Simulation summary

Compound; Symmetry; Case; Theory; Remark; Computed smallest valence-to-conduction band gap at the same k-point [eV]; expt.
Al₂InAsSb₂; Cm; -; WC; -; 0.529; -
Ga₂TeSe; P6₃mc; +3% biaxial strain in the (0001) plane, other dimensions held; PBE0@PBE; doubtful: the step to a band edge, which was taken from another method's bands, may not hold here; 0.792; GaTe0.5Se0.5 (alloy, monoclinic, C2/m): band gap 1.8 eV (nanostructure, photoluminescence)
NaO3Cl; P21/m; -; HSE06@PBE; -; 6.866; -
anatase titania; I4₁/amd; -; r2SCAN; -; 2.865; smallest direct gap 3.98 eV (anatase, experiment quoted from earlier work)
beta-tin(II) selenide; -; +2% biaxial strain in the (010) plane, other dimensions held; rev-vdW-DF2; -; 0.422; unstrained SnSe (orthorhombic layered Pmcn, Pnma): smallest direct gap 1.05 eV (300 K, polarised white-light reflection/transmission)
MgCd3S2Te2; P3m1; on the lattice of MgZn3S2Te2; PBE0; -; 1.950; -
demicheleite-(Cl) (bismuth sulfide chloride); Pnma; -4.5% uniaxial strain along [010], other dimensions held; r2SCAN+rVV10; -; 2.298; unstrained BiSCl (Pnma): band gap 1.9 eV (powder)
ReO3-type scandium trifluoride; -; -; PBEsol; -; 6.629; -
Cs2PbF6; Fm-3m; -; HSE06@PBE; -; 5.571; -
SiGe; P-6m2; -1.5% biaxial strain in the (10-10) plane, other dimensions held; GW (G0W0 from PBE); -; 0.921; -
In5GaP6; P3m1; -; PBE; -; 0.358; -
YScAlN3; P3m1; -; LDA; -; 1.310; -
GaInAl₂O₆; P3̄m1; -; HSE06@PBE; -; 4.214; -
layered LiCoO2; R-3m; +1.5% uniaxial strain along [0001], other dimensions held; r2SCAN; -; 1.857; -
MoWO₆; P4mm; +1% biaxial strain in the (001) plane; HSE06@PBE; -; 1.793; -
rutile ferrous fluoride; P4₂/mnm; +2% biaxial strain in the (001) plane, other dimensions held; WC; -; 0.476; -